orthorhombic intermetallic YAl2 [Cmmm, #65] | r2SCAN meta-GGA | formation energy -0.39 eV/atom [observed: YAl2 (Fd-3m): formation enthalpy = -160.4 kJ/mol, or -0.5542 eV/atom (Calvet calorimetry)]
tetragonal yttrium nitride Y9N11 [P4/mmm, #123] | r2SCAN meta-GGA | shear modulus 41 GPa | Young's modulus 110 GPa
triclinic magnesium cadmium nitride Mg23CdN16 [P1, #1] | r2SCANh | calculated least direct gap 2.59 eV | density 3.02 g/cm³
ferroelectric NbLiO3 | HSE06 hybrid DFT | calculated band gap 5.03 eV [observed: optical gap = 3.7 eV (298 K)]